Calculated properties

| compound | symmetry | case | method | remark | result | measured |
|---|---|---|---|---|---|---|
| tetragonal lithium orthoniobate | No. 139 | P = 9 GPa | HSE06 | - | computed bandgap energy 2.61 eV | - |
| SnGeSi6 | Pmm2 | +4.5% shear strain between [010] and [001] | r2SCAN | - | lowest zone-centre optic mode frequency (negative when imaginary) 77.14 cm⁻¹ | - |
| monoclinic LiAuSb₂ | No. 12 | - | PBEsol | doubtful: it relaxed to a cell whose proportions differ from the given one's by over 8%; without LO-TO splitting | highest phonon wavenumber at q = 0 (without LO–TO splitting) 382 cm⁻¹ | - |
| WRuCu2 | Cmcm | - | HSE06 | - | computed bandgap energy 0.00 eV | - |
| 1T-HfSe2 | P-3m1 | -1.6% uniaxial strain along [1-100] | vdW-DF3-opt1 | without LO-TO splitting | highest phonon wavenumber at q = 0 (without LO–TO splitting) 219 cm⁻¹ | - |
| BaSrCoNiO6 | F-43m | - | HSE06 | doubtful; without LO-TO splitting | highest phonon wavenumber at q = 0 (without LO–TO splitting) 541 cm⁻¹ | - |
| tetragonal Sr₂NbO₄ | No. 139 | - | TM | - | average DOS within approximately ±0.2 eV of the Fermi level 0.426 states/eV per atom | - |
| Hf4CuN2S | P-6m2 | - | r²SCAN+SOC | - | average DOS within approximately ±0.2 eV of the Fermi level 0.367 states/eV per atom | - |
| YSc3O6 | R-3 | - | PBEsol | - | V/N 13.0 Å³/atom | - |
| Ga7P5As2 | R3m | - | r²SCAN+D3(BJ)-ATM+SOC | - | formation energy per atom -0.49 eV atom⁻¹ | - |
| SbAsO4 | I41/a | - | DD-r²SCANH | - | computed min. direct gap 4.208 eV | - |
| hexagonal Zr₃AgAl₃Si₂ | No. 189 | - | PET-OMat-S (machine-learned potential) | - | bulk modulus B0 120 GPa | - |
| tetragonal TiNbRu₂ | No. 123 | +1.2% shear, axes [100] and [001] | PBEsol | - | average DOS within approximately ±0.2 eV of the Fermi level 1.023 states/eV per atom; average Fermi velocity 3.232 10⁵ m/s; energy relative to the unstrained structure 0.604 meV per atom; τ 1.063 GPa | - |
| tetragonal Pb₂Hg₂ZnS₅ | No. 119 | - | r2SCAN | - | lowest zone-centre optic mode frequency (negative when imaginary) -47.38 cm⁻¹ | - |
| tetragonal HfPdIn₂ | No. 123 | - | PBEsol | - | ρ × λ (directional average) 14.94 10⁻¹⁶ Ω m²; in-plane ρλ product 15.11 10⁻¹⁶ Ω m²; out-of-plane (c-axis) ρλ product 14.61 10⁻¹⁶ Ω m²; ν_VRH 0.327; isotropic aggregate VP 4.056 km s⁻¹; polycrystalline shear wave velocity 2.058 km s⁻¹ | - |
| monoclinic InYTe₂ | No. 8 | - | LDA | - | computed bandgap energy 0.00 eV | - |
| trigonal SrBaNI | No. 164 | - | PBEsol | without LO-TO splitting | highest phonon wavenumber at q = 0 (without LO–TO splitting) 402 cm⁻¹ | - |
| triclinic Cs₂KRbAgAuP₂ | No. 1 | - | r2SCAN | - | density 4.861 g cm⁻³; mean nearest-neighbor separation 2.972 Å; cell parameter a 6.250 Å; lattice constant b 6.377 Å; c 6.807 Å; mean interatomic distance between gold and its 2 nearest neighbouring atoms 2.409 Å | - |
| tetragonal NiPt₄Al₅ | No. 123 | - | HSE06 | - | average DOS within approximately ±0.2 eV of the Fermi level 0.294 states/eV per atom | - |
| moganite (SiO2) | C2/c | +1.5% biaxial strain in the (010) plane, other dimensions held | r2SCAN | without LO-TO splitting | highest phonon wavenumber at q = 0 (without LO–TO splitting) 1205 cm⁻¹ | unstrained SiO2 (P42/mnm): highest zone-centre phonon 966.2 cm⁻¹ (Raman) |
| Ti3Co2PtGe3 | R32 | - | PBEsol+DMFT | - | computed bandgap energy 0.00 eV | - |
| tetragonal SrNiZnGe₂ | No. 107 | - | AM05 | - | V/N 18.6 Å³/atom | - |
| tetragonal xenon difluoride | No. 139 | - | SevenNet-0+D3(BJ) (machine-learned potential) | - | formation energy per atom -0.52 eV atom⁻¹ | formation enthalpy -162.8 kJ/mol (solid, 298.15 K) |
| orthorhombic TaIrPtNi | No. 47 | - | r2SCAN | - | average DOS within approximately ±0.2 eV of the Fermi level 0.253 states/eV per atom; average Fermi velocity 4.004 10⁵ m/s | - |
| monoclinic La₂PdSi₃ | No. 5 | - | PBEsol | - | average DOS within approximately ±0.4 eV of the Fermi level 0.497 states/eV per atom | - |
| orthorhombic Ag₂HgGeSe₂Te₂ | No. 42 | uniaxial strain ∥ [100]: -3% | r²SCAN+D3(BJ)-ATM | - | V/N 28.7 Å³/atom | - |
| trigonal TiSn₂Se₆ | No. 162 | constrained to the TiSn₂S₆ lattice | HSE06+D3(BJ) | without LO-TO splitting | highest phonon wavenumber at q = 0 (without LO–TO splitting) 321 cm⁻¹ | - |
| hexagonal Sc₃Cu₄Si₂ | No. 189 | - | PBEsol | - | formation energy per atom -0.56 eV atom⁻¹ | - |
| tetragonal barium iodide | No. 139 | - | AFQMC | - | cohesive energy Ec 3.652 eV atom⁻¹ | BaI2 (Pnma): cohesive energy 3.55 eV per atom (heats of formation) |
| monoclinic TaWMoP₃ | No. 8 | - | LDA | - | average DOS within approximately ±0.2 eV of the Fermi level 0.500 states/eV per atom | - |
| γ-TiCu | - | under biaxial strain of -1.2% in the (100) plane | HSE06 | - | V/N 14.1 Å³/atom | unstrained TiCu (P4/nmm): volume 14.22 Å³/atom (diffraction) |
| monoclinic SrIn₂I₄ | No. 12 | under biaxial strain of -2.4% in the (010) plane | rVV10 | - | V/N 41.2 Å³/atom | - |